Computed values

When LaMnO3 (Pnma) is measured, the band gap is 1.3 eV (orthorhombic perovskite). We ran PBE0-1/3 on orthorhombic perovskite lanthanum manganese oxide (remark: doubtful) and found that its calculated widest gap near the Fermi level is 1.322 eV.

When an arsenic dopant on a tellurium site (next to 1 In and 2 Sc) in InScTe₃ [Cc] (on 1 of 18 sublattice sites) is calculated with hybrid DFT (HSE06), the calculated widest gap near the Fermi level is 0.839 eV and the calculated gap between filled and empty levels is 0.000 eV.

We ran HSE06+D3(BJ) on ClPd₆Pt₆S₂₃ [Cm] and found that its calculated widest gap near the Fermi level is 0.508 eV, its calculated gap between filled and empty levels is 0.307 eV and its largest spin moment on one atom is 0.241 μB.

When an antimony dopant on a tellurium site (5-fold site) in a sheet of ordered Sn₀.₅Ge₀.₅Te (on 1 of 18 sublattice sites) is calculated with DFT-PBEsol, the calculated widest gap near the Fermi level is 0.438 eV and the calculated gap between filled and empty levels is 0.000 eV.